[DD-r²SCANH] MgO2 (Cmcm): calculated band-gap energy = 5.93 eV; vs experiment: MgO2 (Pa-3): optical gap = 4.41 eV (nanostructure, UV-Vis absorption)
[PET-OMat-S (machine-learned potential)] InAl2PAs2 (Immm): modulus of rigidity (Hill average) = 36.53 GPa, VRH Young's modulus = 94.26 GPa, Hill-averaged Poisson ratio = 0.290, polycrystalline longitudinal sound velocity = 4.985 km s⁻¹, shear sound speed (polycrystalline) = 2.710 km s⁻¹, elastic Debye temperature θ_D = 334.7 K
[optB88-vdW] BaInAl2Ge (Imm2): DOS within ~0.2 eV of E_F = 0.362 states/eV per atom
[PBEsol] InGa4P5 (Imm2): direction-averaged hole mass m_h (harmonic mean) = 0.219 m_e, modulus of rigidity (Hill average) = 47.60 GPa, VRH Young's modulus = 119.3 GPa, frequency of the highest optical mode at Γ in the computed cell = 377.0 cm-1, Hill-averaged Poisson ratio = 0.253, H_V (empirical estimate) = 7.188 GPa
[evGW0@r²SCAN] GaAl5PAs5 (P3m1), -2.4% biaxial strain in the (0001) plane: calculated band-gap energy = 2.00 eV
[MACE-MPA-0 (machine-learned potential)] Pt2Cu2AsPS4 (Cm), at 8 GPa: mean atomic volume = 16.4 Å^3/atom
[r²SCAN+D3(BJ)] IrSF (P3m1): lowest Γ-point phonon frequency excluding acoustic modes (imaginary reported as negative) = 246.8 cm-1
[PET-OMat-S (machine-learned potential)] KTlTeSe4 (Cm): formation energy per atom = -0.43 eV atom⁻¹
[SevenNet-0 (machine-learned potential)] Li2SnPbBr6 (Pm): frequency of the highest optical mode at Γ in the computed cell = 315.2 cm-1, alloy formation enthalpy from the P21/m parent compounds LiSnBr3 and LiPbBr3 = -0.133 meV per atom
[HSE06] CaCd2ZnSe4 (R3m), at 1 GPa: cell parameter a = 4.287 Å, cell length c = 42.81 Å, crystal density = 4.724 g/cc, ⟨d_NN⟩ = 2.592 Å, shortest Se nearest-neighbour distance = 2.444 Å, maximum distance from Se to its first-shell neighbors = 2.859 Å
[r²SCAN+D3(BJ)] O1-NiO2 (P-3m1): cell parameter a = 2.780 Å, cell length c = 4.351 Å, crystal density = 5.170 g/cc, ⟨d_NN⟩ = 1.861 Å, shortest O nearest-neighbour distance = 1.861 Å, maximum distance from O to its first-shell neighbors = 1.861 Å
[r2SCAN] VNi2Ga (P4/mmm): bulk resistivity at room temperature = 21.7 micro-ohm cm
[LDA] Bi4Sb2S3 (P-3m1), +2.25% biaxial strain in the (0001) plane, other dimensions held: calculated band-gap energy = 0.33 eV
[HSE06+BSE] Mg4SnSiO8 (F-43m): binding energy E_bind of the lowest momentum-direct exciton = 0.655 eV, lowest optically allowed excitonic transition energy = 4.395 eV, refractive index at 589 nm including excitonic effects = 1.805
[SevenNet-0 (machine-learned potential)] InSnF5 (Immm), under biaxial strain of -1.5% in the (001) plane: strain energy = 3.768 meV per atom, mean in-plane stress σ_∥ (positive = tensile) = -1.993 GPa
[r²SCAN+rVV10] CoSb2 (I4/mcm): formation energy per atom = 0.28 eV atom⁻¹; vs experiment: CoSb2 (P21/c): formation enthalpy = -13 kcal/mol, or -0.188 eV/atom (single crystal, 298 K)
[PBEsol] MgZnO2 (Pmmn), +1.5% biaxial strain in the (100) plane: strain energy = 3.918 meV per atom, mean in-plane stress σ_∥ (positive = tensile) = 4.974 GPa
[PBEsol] Mg2RuCd (Imm2): mean atomic volume = 16.9 Å^3/atom
[GAM] Ni2As (Fm-3m) (remark: without LO-TO splitting): highest-frequency Γ mode without LO–TO splitting = 254 cm-1
[PBEsol] rock-salt MgSe (Fm-3m), uniaxial strain ε = +1.2% along [001]: strain energy = 0.764 meV per atom, uniaxial stress σ (positive in tension) = 1.303 GPa
[r2SCAN] Mn4STe3 (R3m) (remark: not the ground state): crystal density = 4.434 g/cc, ⟨d_NN⟩ = 2.634 Å, cell parameter a = 4.368 Å, cell length c = 43.15 Å, avg. NN distance at the Mn site (4 neighbors) = 2.688 Å
[optB88-vdW] CrB-type TaB, uniaxial strain ε = -0.75% along [001]: calculated band-gap energy = 0.00 eV; vs experiment: unstrained TaB (Cmcm): band gap = 0 eV (a metal, no gap)
[LDA] K2AlGaSe4 (I-4): electron effective mass m* = 0.25 m_e
[PBEsol] Pb2HfZrO6 (P1) (remark: doubtful: the cells may differ in a second way, such as a distortion that only some of them made, so their differences needn't come from the stated change): mean electronic dielectric constant ε_∞ = 6.102